DFT results

formula & symmetry & system & expt. & functional & remark & result \\
\hline
ZnTe & - & -0.8% biaxial strain parallel to (001) & unstrained ZnTe (F-43m): band gap = 2.26 eV & rSCAN & - & calculated energy gap 1.83 eV \\
PbGeCSi & P3m1 & -1.2% biaxial strain parallel to (0001) & - & PET-OMAD-S (machine-learned potential) & - & volume 19.3 Å³/atom \\
Ti₂WNiSi₄ & Pm & +2.4% biaxial strain parallel to (001) & - & PBEsol & - & longest W bond length in the first coordination shell 3.271 Å; out-of-plane strain normal to (001) -2.941 % \\
ordered MoS₁.₂₅Se₀.₇₅ & Pm & Pm ordering, 55% unlike pairs & - & HSE06 & doubtful: it includes the strain energy of another functional's geometry & configurational energy relative to the ordered Pm structure containing 50% unlike pairs 0.014 meV per atom \\
ordered In₀.₅Al₀.₅N & I-42d & - & In0.5Al0.5N (alloy, wurtzite, P63mc): optical gap = 2.56 eV (film, sputtered on sapphire, degenerate n-type 10^20-10^21 cm-3, Burstein-Moss shifted) & PBE0@PBE & - & calculated energy gap 2.97 eV \\
ordered LaTa₀.₅Nb₀.₅O₄ & P2 & uniaxially strained by -1% along [001] & - & MACE-MPA-0+D3(BJ) (machine-learned potential) & - & ΔE vs. the undeformed cell 0.721 meV per atom; uniaxial tensile stress (negative in compression) -1.630 GPa \\
K2NaCl3 & I4/mmm & -1% biaxial strain in the (001) plane & - & WC & - & orientationally averaged effective hole mass (harmonic average) 1.856 m0 \\
SnPtTe₄ & - & 2D sheet & - & SCAN & - & valence band maximum below the vacuum level 4.97 eV \\
wurtzite Si₀.₅Ge₀.₅ & P6₃mc & - & - & PBE & - & bulk elastic modulus 74 GPa \\
ordered Sr₀.₅Ca₀.₅O & Pnma & - & - & rigid-ion Morse (force field) & - & volume 15.9 Å³/atom \\
ordered TiMo₀.₅W₀.₅Si₄ & C222 & - & - & WC & - & D(E) averaged from about 0.4 eV below to about 0.4 eV above EF 0.361 states/eV per atom \\
ordered Sn₀.₂₅Si₀.₂₅Ge₀.₅ & R-3m & - & - & PBE & - & volume 25.9 Å³/atom \\